According to PET-OMAD-S+D3(BJ) (machine-learned potential), Mo₂W₂S₇Te [P3m1] has a mean atomic volume of 17.2 Å³/atom.
According to MACE-MPA-0 (machine-learned potential), Ag2TaNbO6 [R3] has a mean atomic volume of 12.7 Å³/atom.
According to PBEsol, wurtzite CdS [P6₃mc] (+1% isotropic strain within the (10-10) plane) has a mean atomic volume of 25.0 Å³/atom. When unstrained CdS (P63mc) is measured, the volume is 25.12 Å³/atom (diffraction).
At the PBEsol level, ordered Mg₀.₅Zn₀.₅O [Cm] shows a mean atomic volume of 11.9 Å³/atom.
At the SevenNet-l3i5 (machine-learned potential) level, LuNbO4 [P-4m2] shows a mean atomic volume of 11.3 Å³/atom.
According to PBE+D3(BJ), AsPS₃ [C2/m] has a mean atomic volume of 19.5 Å³/atom.
According to LDA, 4H-ZnS [P6₃mc] (+2.4% isotropic strain within the (0001) plane) has a mean atomic volume of 19.6 Å³/atom. In experiments on unstrained ZnS (4-layer polytype, P63mc), the volume is 19.81 Å³/atom (diffraction).
At the LDA level, CuSnO2 [I4mm] shows a mean atomic volume of 14.9 Å³/atom.
At the PBE level, ZnSnO3 [R3c] shows a mean atomic volume of 11.8 Å³/atom.
According to SCAN, Au [Im-3m] has a mean atomic volume of 17.0 Å³/atom. As measured, Au (Fm-3m) has a volume of 16.88 Å³/atom (293 K, diffraction).
At the MACE-MPA-0 (machine-learned potential) level, InKCs₂I₆ [Fm-3m] (+2.4% isotropic strain within the (001) plane) shows a mean atomic volume of 52.7 Å³/atom.
At the r2SCAN level, A-type La₂O₃ (+1.5% isotropic strain within the (0001) plane) shows a mean atomic volume of 16.6 Å³/atom. As measured, unstrained La2O3 (Ia-3) has a volume of 18.62 Å³/atom (diffraction).